Simulation summary

formula & symmetry & method & result & experimental value \\
\hline
tetragonal SrAu$_2$O$_2$ & I4$_1$/amd, no. 141 & r2SCAN meta-GGA & net magnetization 0.00 μB per atom & - \\
rhombohedral Cs$_6$Fe$_4$O$_9$ & R$\bar{3}$, no. 148 & r²SCAN+rVV10 & highest magnetic moment on any atom 3.47 μB; μ_0M_s 0.00 T; E(lowest non-FM order) − E(FM) -410 meV per magnetic atom & - \\
Sb6O13 & Cm & r2SCAN meta-GGA & net magnetization 0.00 μB per atom & - \\
RbCaLuSe3 & P21/m & r²SCAN+rVV10 & volume 28.1 Å³/atom & - \\
zinc-blende ZnS & F-43m & r2SCAN meta-GGA & volume 19.6 Å³/atom & volume = 19.78 Å³/atom (diffraction) \\
cubic Cs$_2$KInBr$_6$ & Fm$\bar{3}$m, no. 225 & r²SCAN+rVV10 & calculated band gap 3.11 eV & - \\
tetragonal VW$_2$O$_6$ & P4$_2$/mnm, no. 136 & r²SCAN+U & volume 11.2 Å³/atom & - \\
GaCrCl3 & Cc & r²SCAN+U & highest magnetic moment on any atom 3.47 μB; μ_0M_s 0.38 T; E(lowest non-FM order) − E(FM) 5.8 meV per magnetic atom & - \\
CuGaSe2 & Pna21 & HSE06 hybrid DFT & calculated minimum vertical gap between the valence and conduction bands 1.46 eV & CuGaSe2 (chalcopyrite, I-42d): band gap = 1.7 eV \\
trigonal CsBe$_2$Br$_2$F$_3$ & P$\bar{3}$m1, no. 164 & HSE06 hybrid DFT & calculated band gap 6.13 eV & - \\
monoclinic CrAs$_2$O$_7$ & P2$_1$/c, no. 14 & r²SCAN+U & highest magnetic moment on any atom 1.71 μB; μ_0M_s 0.15 T; E(lowest non-FM order) − E(FM) 3 meV per magnetic atom & - \\
orthorhombic KNbTeO$_6$ & Pnma, no. 62 & r²SCANh & calculated minimum vertical gap between the valence and conduction bands 4.20 eV; calculated E$_g$ (with SOC) 4.10 eV; density ρ 4.38 g/cc; energy relative to the most stable decomposition products -71 meV/atom & - \\